Calculated properties

Compound, Space group, System, Theory, Remark, Atomic volume [Å3/atom], expt.
V5Ni, "P2/m, no. 10", +1% (001) biaxial strain, MEAM (force field), -, 13, -
Y2Ga, I4/mmm, -, LDA, -, 24, -
InGaTe3, "Cmc21, no. 36", -, PET-MAD-S 1.6+D3(BJ) (machine-learned potential), -, 32, -
Be4Se3S, "I4mm, no. 107", -, HSE06+D3, -, 18, -
Sc2S3, "Pbcn, no. 60", -, PBEsol, -, 20, -
SiSe2, "P-3m1, no. 164", -, LDA, -, 21, SiSe2 (Ibam): volume 28.28 Å³/atom (diffraction)
Ta4Ni5Ir3, "C2/m, no. 12", -, r2SCAN, -, 14, -
MgZn4SeTe4, "R3m, no. 160", at p = 4 GPa, HSE06, -, 27, -
GeSiC, "Imm2, no. 44", [100] axis strained uniaxially by +3%, HSE06, -, 14, -
MgGa4O7, "C2/c, no. 15", -, MACE-MPA-0+D3(BJ) (machine-learned potential), -, 12, -
Ca2Cd3ZnO6, "C2, no. 5", -, r2SCAN, -, 19, -
In2AlN3, "I-4m2, no. 119", +1.5% (001) biaxial strain, PET-OMat-S (machine-learned potential), -, 14, -
CuS, "P63mc, no. 186", +1.2% (0001) biaxial strain, PBEsol, -, 17, "unstrained CuS (P63/mmc): volume 16.96 Å³/atom (295 K, diffraction)"
zinc-blende BeS, -, at p = 4.5 GPa, r2SCAN, -, 14, -
Cd4TeS3, "P-43m, no. 215", -, PET-OMAD-S (machine-learned potential), -, 27, -
Pt5Ag3, "R-3m, no. 166", -, PBEsol, -, 15, -
CdSnZn2Te4, "I-4, no. 82", [001] axis strained uniaxially by +0.75%, PET-OMat-S (machine-learned potential), -, 35, -
CaZn2Si2, "I4/mmm, no. 139", -, r2SCAN, -, 18, -
BaLuPd2P2, "P-3m1, no. 164", -, LDA, -, 20, -
InGa4P2As3, R3m, -, r2SCAN, -, 23, -
CaRuNiGa2, "I-4m2, no. 119", -, r2SCAN, -, 17, -
Ta3Nb3As3Sb2P, "C2, no. 5", at p = 6 GPa, r2SCAN, -, 18, -
SrMgS2O8, R-3, -1.5% biaxial strain in the (0001) plane, vdW-DF3-opt1, -, 11, -
ZnTe, "R-3m, no. 166", -, PET-MAD-S 1.6+D3(BJ) (machine-learned potential), -, 27, ZnTe (F-43m): volume 28.22 Å³/atom (diffraction)
B6O, "R-3m, no. 166", -, PBEsol, -, 7, volume 7.37 Å³/atom (diffraction)
Na2ZnSiTe4, I-4, -, r2SCAN, -, 33, -
BaMgIn3, "I-4m2, no. 119", +1% (001) biaxial strain, r2SCAN, -, 30, -
NaOsF6, R-3m, -, LDA, -, 12, -
Li2GeSe3, "Cc, no. 9", -, r2SCAN, -, 24, -
Cd2Zn4S5Se, "R3m, no. 160", -, vdW-DF3-opt1, -, 22, -
RuCuBi2O6, R3, -, PBEsol, not the ground state, 13, -
D03 Fe3Al, -, +1.2% (111) biaxial strain, PBEsol, -, 12, -